As1 Cl6 Li1 (space group R-3) | time-dependent LDA | main peak position of the TDDFT energy-loss function 22.4 eV
Pt1 S1 Se1 (space group F-43m) | r2SCAN+rVV10, averaged at 300 K | mean hole effective mass m_h* 2.542 m0
Ge2TeI2 (space group R-3m) | r2SCAN+D4 | net magnetic moment μ 0.0 μ_B/atom
radium iodide (RaI₂) (space group Fm-3m), temperature: 300 | Boltzmann equation in r2SCAN+rVV10 | average lattice thermal conductivity at 300 K (r2SCAN+rVV10) 1.27 W m-1 K-1
thorium niobium nitride ThNbN₃ (space group R3m) | r2SCAN meta-GGA | mass density 8.83 g/cm^3 | crystal binding energy relative to isolated atoms 6.82 eV/atom
zirconium platinum silicide ZrPtSi (space group Pnma) | r2SCAN meta-GGA | formation energy -1.2 eV/atom
orthorhombic dicalcium silicide | r2SCAN meta-GGA | ε_s 25
Ba1 Ce1 K1 O6 Pa1 (space group F-43m) | the Bethe-Salpeter equation (on r2SCAN's bands) | E_b^BSE (lowest singlet exciton) 0.827 eV | energy of the lowest singlet exciton relative to the lowest triplet 222.9 meV
lithium magnesium hafnium nitride Li₂Mg₄Hf₉N₁₄ (space group C2/m) | r2SCAN+rVV10 | volume per atom 12 A^3/atom
Ge1 N4 Na2 W1 (space group Pc) | r2SCAN meta-GGA | net magnetic moment μ 0.0 μ_B/atom
Mg₅CuHg₃ intermetallic (space group P-31m) | r2SCAN meta-GGA | net magnetic moment μ 0.0 μ_B/atom
Ir5Zn2SiB2 (space group P4/mbm) | r2SCAN meta-GGA | formation energy -0.4 eV/atom
HgSc2O4 (space group Fd-3m) | HSE06 hybrid DFT | calculated minimum direct band gap 2.98 eV | calculated band gap in the presence of spin-orbit coupling 2.92 eV | mass density 6.33 g/cm^3 | E_compound − E_competing phases 34 meV per atom
lead indium niobate (Pb₂InNbO₆) (space group Cm) | HSE06 hybrid DFT | formation energy -1.8 eV/atom
dicesium disulfide (Cs₂S₂) (space group Immm) | r2SCAN+rVV10 with independent particles and HSE06's gap, at long wavelengths | independent-particle birefringence Δn in the long-wavelength limit 0.171 | long-wavelength refractive index (IPA) 1.80
cesium hexachloroplumbate(IV) (Cs₂PbCl₆) (space group P-3m1) | r2SCAN+rVV10 | mass density 4.12 g/cm^3 | E_compound − E_competing phases 20 meV per atom | crystal binding energy relative to isolated atoms 3.06 eV/atom
potassium barium tin telluride K₂BaSnTe₄ (space group I-42m) | r2SCAN meta-GGA | high-frequency dielectric constant ε_∞ (r2SCAN) 6.03
clinopyroxene CaZnGe2O6 (space group C2/c) | r2SCAN meta-GGA | calculated minimum direct band gap 3.35 eV
thallium niobium tungsten oxide TlNbWO₆ (space group Ima2) | r2SCAN meta-GGA | formation energy -2.4 eV/atom
lanthanum ruthenium hydride LaRuH₅ (space group Immm) | r2SCAN meta-GGA | formation energy -0.5 eV/atom
YPd₂Be₃ intermetallic (space group Amm2) | r2SCAN meta-GGA | mass density 6.49 g/cm^3 | electronic DOS g(E_F) 0.461 per eV per atom
YOs4Sb12 (space group Im-3) | r2SCAN meta-GGA | formation energy -0.2 eV/atom
TlBaI3 (space group P4/nmm) | r2SCAN+rVV10 | formation energy -1.5 eV/atom
lanthanum cobalt iron oxide La₂CoFeO₆ (space group C2/m) | r2SCAN+U | calculated electronic band gap 2.0 eV
ordered Mg₀.₅Zn₀.₅SiO₃ (space group C2/c) | r2SCAN meta-GGA | volume per atom 11 A^3/atom
Li2Sr2As2Te (space group R-3m) | DFT (PBE) | net magnetic moment μ 0.0 μ_B/atom
AgBr4 (space group R-3m) | r2SCAN, from the optical spectrum | plasma frequency of the conduction electrons 2.49 eV
Cs2SrHgSb2 (space group Pmc21) | r2SCAN+rVV10 | net magnetic moment μ 0.0 μ_B/atom
YbRhIn₅ intermetallic (space group P4/mmm) | DFT (PBEsol) | resistivity ρ at 300 K 13 μΩ·cm
Zr3Sn (space group Cmcm) | r2SCAN meta-GGA | volume per atom 22 A^3/atom [experiment: Zr3Sn (Pm-3n): volume = 22.31 Å³/atom (diffraction)]
rubidium yttrium beryllium sulfide RbYBeS₃ (space group Cmcm) | r2SCAN+rVV10 | net magnetic moment μ 0.0 μ_B/atom
PdAu intermetallic (space group R-3m) | r2SCAN meta-GGA | volume per atom 16 A^3/atom